compound & space group & system & functional & volume [Å³ per atom] & measured \\
\hline
anatase-type stannic oxide & I4$_1$/amd & - & rigid-ion Morse (force field) & 13.2 & SnO2 (P42/mnm): volume 11.91 Å³/atom (diffraction) \\
Pd$_8$Mn & I4/mmm & (110) plane strained biaxially by -1.5% & DFT-HSE06 & 14.8 & - \\
WHfS2Te2 & P-3m1 & -1% biaxial strain in the (0001) plane & r2SCAN+D3(BJ) & 21.9 & - \\
C$_{10}$H$_{10}$Br$_6$IN$_2$P & C2/m & at 2 gigapascals & r2SCAN+D4 & 14.3 & - \\
NiCo$_3$Ti$_2$Si$_4$ & C222 & - & DFT-HSE06 & 12.4 & - \\
ZnWO$_4$ (zinc tungsten oxide) & P1 & - & PET-OMAD-S (machine-learned potential) & 11.4 & ZnWO4 (P2/c): volume 11.07 Å³/atom (293 K, diffraction) \\
In$_7$Ag$_2$LaCa$_2$ & R-3m & - & DFT-r2SCAN & 25.3 & - \\
Al$_4$CuRh$_2$ & I4/mmm & - & PET-OMat-S (machine-learned potential) & 14.6 & - \\